Simulation summary

| Crystal | Space group | Method | Remark | Result | measured |
|---|---|---|---|---|---|
| SnGeSi4 | I-4m2 | PET-OMat-S (machine-learned potential) | - | isotropic shear modulus μ (Hill approximation) 45.48 GPa; Hill-averaged Young's modulus 112.2 GPa; second-order elastic constant C11 137.4 GPa; second-order elastic constant C12 25.90 GPa; second-order elastic constant C13 47.73 GPa; second-order elastic constant C33 112.6 GPa | - |
| TlHfS2Cl | P21/m | MACE-MPA-0 (machine-learned potential) | - | isotropic shear modulus μ (Hill approximation) 10.77 GPa; Hill-averaged Young's modulus 28.48 GPa; Poisson's ratio ν_H in the Hill approximation 0.322; longitudinal acoustic velocity (polycrystalline average) 2.634 km/s; transverse acoustic velocity v_T in polycrystalline form 1.349 km/s; Debye temperature Θ_D from the average sound velocity 149.8 K | - |
| monoclinic Zn6HgCdTe3Se5 | Cm, #8 | Stillinger-Weber (force field) | - | isotropic shear modulus μ (Hill approximation) 28.48 GPa; Hill-averaged Young's modulus 74.79 GPa; Γ-point frequency of the computational cell's topmost phonon branch 313.0 cm⁻¹; enthalpy of mixing ΔH_mix from the Cm end members CdHgZn6Te8 and CdHgZn6Se8 22.30 meV per atom; Poisson's ratio ν_H in the Hill approximation 0.313; longitudinal acoustic velocity (polycrystalline average) 4.210 km/s | - |
| orthorhombic Sn2Au2Sb | Cmc2_1, #36 | PET-OMAD-S (machine-learned potential) | - | isotropic shear modulus μ (Hill approximation) 15.18 GPa; Hill-averaged Young's modulus 42.01 GPa; Poisson's ratio ν_H in the Hill approximation 0.384; longitudinal acoustic velocity (polycrystalline average) 2.905 km/s; transverse acoustic velocity v_T in polycrystalline form 1.262 km/s; Debye temperature Θ_D from the average sound velocity 142.8 K | - |
| InAlGaAs2Sb | P1 | PET-OMAD-S (machine-learned potential) | - | isotropic shear modulus μ (Hill approximation) 28.48 GPa; Hill-averaged Young's modulus 72.90 GPa; Γ-point frequency of the computational cell's topmost phonon branch 336.0 cm⁻¹; enthalpy of mixing ΔH_mix from the Cm end members InAl2As2Sb and InGa2As2Sb 1.477 meV per atom; Poisson's ratio ν_H in the Hill approximation 0.280; Vickers hardness predicted by an empirical model 4.301 GPa | - |
| ScAg3Zn2 | P63/mmc | SevenNet-0 (machine-learned potential) | - | isotropic shear modulus μ (Hill approximation) 13.27 GPa; Hill-averaged Young's modulus 37.73 GPa; second-order elastic constant C11 121.1 GPa; second-order elastic constant C12 96.57 GPa; second-order elastic constant C13 59.35 GPa; second-order elastic constant C33 85.95 GPa | - |
| rhombohedral NbTa2HfC4 | R3m, #160 | PET-OMAD-S (machine-learned potential) | - | isotropic shear modulus μ (Hill approximation) 161.7 GPa; Hill-averaged Young's modulus 406.7 GPa; second-order elastic constant C11 484.2 GPa; second-order elastic constant C12 157.0 GPa; second-order elastic constant C13 199.0 GPa; second-order elastic constant C33 436.7 GPa | - |
| Mg2Cd2S3Se | Cm | PET-OMat-S (machine-learned potential) | - | isotropic shear modulus μ (Hill approximation) 17.42 GPa; Hill-averaged Young's modulus 46.92 GPa; Poisson's ratio ν_H in the Hill approximation 0.347; longitudinal acoustic velocity (polycrystalline average) 4.509 km/s; transverse acoustic velocity v_T in polycrystalline form 2.183 km/s; Debye temperature Θ_D from the average sound velocity 248.2 K | - |
| monoclinic SnSi4Ge4C | Cm, #8 | GGA-PBEsol | - | isotropic shear modulus μ (Hill approximation) 52.95 GPa; Hill-averaged Young's modulus 131.4 GPa; Γ-point frequency of the computational cell's topmost phonon branch 693.9 cm⁻¹; Poisson's ratio ν_H in the Hill approximation 0.241; Vickers hardness predicted by an empirical model 7.995 GPa; longitudinal acoustic velocity (polycrystalline average) 5.881 km/s | - |
| rhombohedral V3N2 | R-3c, #167 | PET-OMAD-S (machine-learned potential) | - | isotropic shear modulus μ (Hill approximation) 106.2 GPa; Hill-averaged Young's modulus 281.6 GPa; second-order elastic constant C11 417.1 GPa; second-order elastic constant C12 165.7 GPa; second-order elastic constant C13 221.5 GPa; second-order elastic constant C33 379.8 GPa | - |
| tetragonal Ga2InTe4 | I-42m, #121 | PET-OMAD-S (machine-learned potential) | doubtful: it relaxed to a cell whose proportions differ from the given one's by over 8% | isotropic shear modulus μ (Hill approximation) 7.73 GPa; Hill-averaged Young's modulus 20.97 GPa; second-order elastic constant C11 31.80 GPa; second-order elastic constant C12 25.57 GPa; second-order elastic constant C13 19.12 GPa; second-order elastic constant C33 30.17 GPa | - |
| trigonal Hf2STe3 | P-3m1, #164 | r²SCAN+D3(BJ) | - | isotropic shear modulus μ (Hill approximation) 19.24 GPa; Hill-averaged Young's modulus 46.75 GPa; second-order elastic constant C11 88.39 GPa; second-order elastic constant C12 16.09 GPa; second-order elastic constant C13 8.88 GPa; second-order elastic constant C33 31.85 GPa | - |
| CrTi2MoN4 | P3m1 | MACE-MPA-0 (machine-learned potential) | - | isotropic shear modulus μ (Hill approximation) 156.6 GPa; Hill-averaged Young's modulus 405.6 GPa; second-order elastic constant C11 551.0 GPa; second-order elastic constant C12 189.8 GPa; second-order elastic constant C13 212.6 GPa; second-order elastic constant C33 644.2 GPa | - |
| tetragonal AcBaO2I | I4mm, #107 | GGA-PBEsol | - | isotropic shear modulus μ (Hill approximation) 18.88 GPa; Hill-averaged Young's modulus 48.07 GPa; second-order elastic constant C11 87.24 GPa; second-order elastic constant C12 28.83 GPa; second-order elastic constant C13 18.74 GPa; second-order elastic constant C33 38.97 GPa | - |
| monoclinic Sn4Y3La | Cm, #8 | MACE-MPA-0 (machine-learned potential) | - | isotropic shear modulus μ (Hill approximation) 32.34 GPa; Hill-averaged Young's modulus 81.87 GPa; Γ-point frequency of the computational cell's topmost phonon branch 164.7 cm⁻¹; enthalpy of mixing ΔH_mix from the Cmcm end members LaSn and YSn 18.48 meV per atom; Poisson's ratio ν_H in the Hill approximation 0.266; longitudinal acoustic velocity (polycrystalline average) 4.002 km/s | - |
| rhombohedral AlZnCuCa | R3m, #160 | PET-OMAD-S (machine-learned potential) | - | isotropic shear modulus μ (Hill approximation) 33.46 GPa; Hill-averaged Young's modulus 82.86 GPa; second-order elastic constant C11 147.2 GPa; second-order elastic constant C12 43.09 GPa; second-order elastic constant C13 17.67 GPa; second-order elastic constant C33 67.37 GPa | - |
| tetragonal AuPt | P4/mmm, #123 | r²SCAN | doubtful | isotropic shear modulus μ (Hill approximation) 34.73 GPa; Hill-averaged Young's modulus 98.68 GPa; Poisson's ratio ν_H in the Hill approximation 0.420; longitudinal acoustic velocity (polycrystalline average) 3.570 km/s; transverse acoustic velocity v_T in polycrystalline form 1.322 km/s; Debye temperature Θ_D from the average sound velocity 175.9 K | - |
| tetragonal GaBa4 | I4/m, #87 | PET-MAD-S 1.6 (machine-learned potential) | - | isotropic shear modulus μ (Hill approximation) 9.32 GPa; Hill-averaged Young's modulus 22.42 GPa; second-order elastic constant C11 20.83 GPa; second-order elastic constant C12 9.25 GPa; second-order elastic constant C13 4.75 GPa; second-order elastic constant C33 35.28 GPa | - |
| triclinic PdCuTa10 | P-1, #2 | EAM (force field) | - | isotropic shear modulus μ (Hill approximation) 58.58 GPa; Hill-averaged Young's modulus 157.2 GPa; Γ-point frequency of the computational cell's topmost phonon branch 176.7 cm⁻¹; enthalpy of mixing ΔH_mix from the C2/m end members Ta5Cu and Ta5Pd 4.551 meV per atom; Poisson's ratio ν_H in the Hill approximation 0.342; longitudinal acoustic velocity (polycrystalline average) 3.948 km/s | - |
| rhombohedral Bi2Mg3 | R-3c, #167 | GGA-PBEsol | - | isotropic shear modulus μ (Hill approximation) 13.68 GPa; Hill-averaged Young's modulus 36.44 GPa; second-order elastic constant C11 68.54 GPa; second-order elastic constant C12 36.46 GPa; second-order elastic constant C13 16.01 GPa; second-order elastic constant C33 57.14 GPa | Bi2Mg3 (P-3m1): shear modulus = 13.4 GPa (resonant ultrasound spectroscopy), Young's modulus = 36 GPa (by resonant ultrasound spectroscopy) |
| cubic AlLiK2H6 | Fm-3m, #225 | AM05 | - | isotropic shear modulus μ (Hill approximation) 25.89 GPa; Hill-averaged Young's modulus 60.10 GPa; second-order elastic constant C11 51.60 GPa; second-order elastic constant C12 18.48 GPa; second-order elastic constant C44 34.94 GPa; Poisson's ratio ν_H in the Hill approximation 0.161 | - |
| Ti4NiPt3Ge4 | P-43m | SevenNet-0 (machine-learned potential) | - | isotropic shear modulus μ (Hill approximation) 24.53 GPa; Hill-averaged Young's modulus 69.35 GPa; Γ-point frequency of the computational cell's topmost phonon branch 245.5 cm⁻¹; enthalpy of mixing ΔH_mix from the F-43m end members TiPtGe and TiNiGe 6.866 meV per atom; Poisson's ratio ν_H in the Hill approximation 0.414; longitudinal acoustic velocity (polycrystalline average) 4.301 km/s | - |
| Ti2IrRh | Cmcm | PET-MAD-S 1.6 (machine-learned potential) | - | isotropic shear modulus μ (Hill approximation) 68.90 GPa; Hill-averaged Young's modulus 181.8 GPa; Poisson's ratio ν_H in the Hill approximation 0.319; longitudinal acoustic velocity (polycrystalline average) 4.953 km/s; transverse acoustic velocity v_T in polycrystalline form 2.554 km/s; Debye temperature Θ_D from the average sound velocity 342.5 K | - |
| trigonal AlSiO3 | P-31m, #162 | Hartree-Fock | - | isotropic shear modulus μ (Hill approximation) 113.7 GPa; Hill-averaged Young's modulus 283.7 GPa; second-order elastic constant C11 436.3 GPa; second-order elastic constant C12 109.6 GPa; second-order elastic constant C13 80.98 GPa; second-order elastic constant C33 305.0 GPa | - |